Computed values

GeSi3 (space group R3m), (0001) biaxial strain ε = +1.5% (a {111} plane of the underlying cubic structure) | GGA-PBE (remark: doubtful: the k-points may have missed a band edge, or a crossing of bands) | computed maximum gap around the Fermi energy: 0.589 eV | computed ε(lowest unoccupied) − ε(highest occupied): 0.589 eV
In2PAs (space group P3m1) | HSEsol | computed maximum gap around the Fermi energy: 0.936 eV | computed ε(lowest unoccupied) − ε(highest occupied): 0.936 eV
In3Al2GaN6 (space group Cm) | PBE+D3(BJ) | computed maximum gap around the Fermi energy: 0.726 eV | computed ε(lowest unoccupied) − ε(highest occupied): 0.726 eV
Ge3Si3N8 (space group C2), substitutional Al on the Si site (site 1 of 2), 1 out of 6 | GGA-PBE | computed maximum gap around the Fermi energy: 2.489 eV | computed ε(lowest unoccupied) − ε(highest occupied): 0.000 eV
Cd5ZnS5Se (space group P2), substitutional Cl on the S site (site 2 of 3), 1 out of 10 | r²SCAN | computed maximum gap around the Fermi energy: 1.469 eV | computed ε(lowest unoccupied) − ε(highest occupied): 0.000 eV
wurtzite MgTe, substitutional P on the Te site, 1 out of 18 | HSE | computed maximum gap around the Fermi energy: 2.931 eV | computed ε(lowest unoccupied) − ε(highest occupied): 0.170 eV | total spin moment per cell: 1 μB | largest local spin magnetic moment μ_spin: 0.159 μB; vs experiment: undoped MgTe (β, wurtzite, P63mc): band gap 3.49 eV (direct)
Bi3Te2Se (space group P3m1) | HSE | computed maximum gap around the Fermi energy: 0.398 eV | computed ε(lowest unoccupied) − ε(highest occupied): 0.398 eV
AlCu2GaO4 (space group P-3m1), substitutional Hg on the Ga site, 1 out of 4 | revPBE+D3(BJ) | computed maximum gap around the Fermi energy: 0.963 eV | computed ε(lowest unoccupied) − ε(highest occupied): 0.000 eV; vs experiment: undoped CuAl0.5Ga0.5O2 (alloy, R-3m): band gap 2.84 eV (optical absorption)
ScAlN2 (space group P4/mmm), substitutional Ga on the Sc site, +2% (001) epitaxial strain, dopant fraction 1/8 | r²SCAN | computed maximum gap around the Fermi energy: 1.582 eV | computed ε(lowest unoccupied) − ε(highest occupied): 1.582 eV
La2HfWO8 (space group Pc), neutral missing La atom (site 2 of 2), 24-atom supercell | GGA-PBE | computed maximum gap around the Fermi energy: 2.832 eV | computed ε(lowest unoccupied) − ε(highest occupied): 0.000 eV
Mg5ZnO6 (space group Amm2), neutral missing O atom (site 5 of 6), 48-atom supercell | B3LYP | computed maximum gap around the Fermi energy: 3.439 eV | computed ε(lowest unoccupied) − ε(highest occupied): 3.439 eV
HfZrO4 (space group Pc), substitutional F on the O site (site 4 of 4), doped with 12.5% fluorine | WC (remark: doubtful) | computed maximum gap around the Fermi energy: 3.535 eV
Ga2SeS (space group P-6m2) | HSE06@PBE | computed maximum gap around the Fermi energy: 1.818 eV | computed ε(lowest unoccupied) − ε(highest occupied): 1.818 eV
SnGe4SeTe4 (space group Cm) | HSE06@PBE (remark: doubtful: the k-points may have missed a band edge, or a crossing of bands) | computed maximum gap around the Fermi energy: 1.035 eV | computed ε(lowest unoccupied) − ε(highest occupied): 1.035 eV
Ga2Al5As7 (space group P1), substitutional Mg on the Ga site, 1 out of 4 | GGA-PBEsol | computed maximum gap around the Fermi energy: 1.337 eV | computed ε(lowest unoccupied) − ε(highest occupied): 0.000 eV
As2Se3, neutral Se antisite on the As site in a sheet, 30-atom supercell | HSE06@PBE (remark: doubtful) | computed maximum gap around the Fermi energy: 1.137 eV